Crystal & Symmetry & System & experimental value & Method & V/N [Å3/atom] \\
\hline
magnesium zinc oxide MgZnO2 & No. 6 & -0.5% (001) biaxial strain & - & rigid-ion Morse (force field) & 9.2 \\
intermetallic Zr4PtZn & No. 12 & +1% uniaxial deformation along [100] & - & DFT-PBEsol & 19.6 \\
lead iron niobium oxide Pb2FeNbO6 & No. 123 & -0.8% (001) biaxial strain & - & DFT-r2SCAN & 12.7 \\
calcium phosphide Ca3P4 & No. 43 & - & - & DFT-r2SCAN & 22.4 \\
TaNb2CN2 & No. 187 & - & - & DFT-r2SCAN & 11.1 \\
half-Heusler TiNiSn & - & - & volume = 17.47 Å³/atom (diffraction) & DFT (LDA) & 16.3 \\
In2AlP2As & No. 156 & external pressure of 2 GPa & - & DFT-r2SCAN & 24.1 \\
Sn & No. 194 & +0.8% (11-20) biaxial strain & unstrained Sn (I41/amd): volume = 27.06 Å³/atom (298 K, diffraction) & vdW-DF-cx & 36.3 \\
Li2SbNbO6 & No. 148 & - & - & DFT (LDA) & 10.2 \\
GaAl2B3N6 & Amm2 & - & - & PBE+D3(BJ) & 11.4 \\
zinc blende ZnTe & - & +2.25% (001) biaxial strain & unstrained ZnTe (F-43m): volume = 28.22 Å³/atom (diffraction) & bond-order (force field) & 27.8 \\
L12 TaIr3 & - & - & volume = 14.70 Å³/atom (diffraction) & SevenNet-0 (machine-learned potential) & 15.2 \\
tin germanide SnGe3 & No. 164 & +0.8% (0001) biaxial strain & - & GFN1-xTB (tight binding) & 26.6 \\
Sc2Ta2Al3 & P6/mmm & +1% biaxial strain in the (0001) plane & - & PET-OMat-S (machine-learned potential) & 18.7 \\
indium gallium phosphide InGaP2 & No. 156 & - & - & GFN1-xTB (tight binding) & 24.1 \\
hafnium zirconium titanium nitride Hf2ZrTiN4 & No. 10 & +2% (001) biaxial strain & - & PET-OMAD-S (machine-learned potential) & 11.3 \\
Cu & Fm-3m & - & volume = 11.81 Å³/atom (diffraction) & DFT-PBEsol & 11.3 \\
Sr2TiNbO6 & P4/mmm & - & - & SevenNet-0 (machine-learned potential) & 13.0 \\
lutetium niobium oxide LuNbO4 & No. 115 & external pressure of 5 GPa & - & DFT-r2SCAN & 10.9 \\
RbMgHBr2 & No. 47 & - & - & MACE-MPA-0 (machine-learned potential) & 25.2 \\
intermetallic FeCo3Pd2 & No. 156 & - & - & DFT-PBEsol & 12.1 \\
β′-AgZn & Pm-3m & - & volume = 15.72 Å³/atom (diffraction) & DFT-PBE & 16.0 \\
tungsten molybdenum silicide W3MoSi8 & No. 12 & -1.5% uniaxial deformation along [010] & - & DFT-PBEsol & 13.2 \\
hafnium titanium oxide HfTi3O8 & No. 8 & -1.2% (010) biaxial strain & - & DFT-PBEsol & 12.3 \\
BaAl2HfO6 & Imm2 & - & - & DFT (LDA) & 10.5 \\
Ta3WMo4N4 & P4mm & - & - & PET-MAD-S 1.6 (machine-learned potential) & 12.3 \\
titanium molybdenum nitride TiMoN & No. 109 & - & - & DFT-PBE & 12.2 \\
GeSi7 & No. 25 & external pressure of 2 GPa & - & DFT-PBEsol & 19.9 \\
ScVC2 & R-3m & - & - & DFT-PBE & 10.5 \\
Pb4S3Te & R-3m & - & - & PET-OMAD-S (machine-learned potential) & 27.5 \\
K2TeBrF6 & No. 225 & external pressure of 3 GPa & - & MACE-MPA-0 (machine-learned potential) & 20.8 \\
indium gallium arsenide InGaAs2 & No. 8 & -1.2% uniaxial deformation along [100] & - & DFT-PBE & 26.5 \\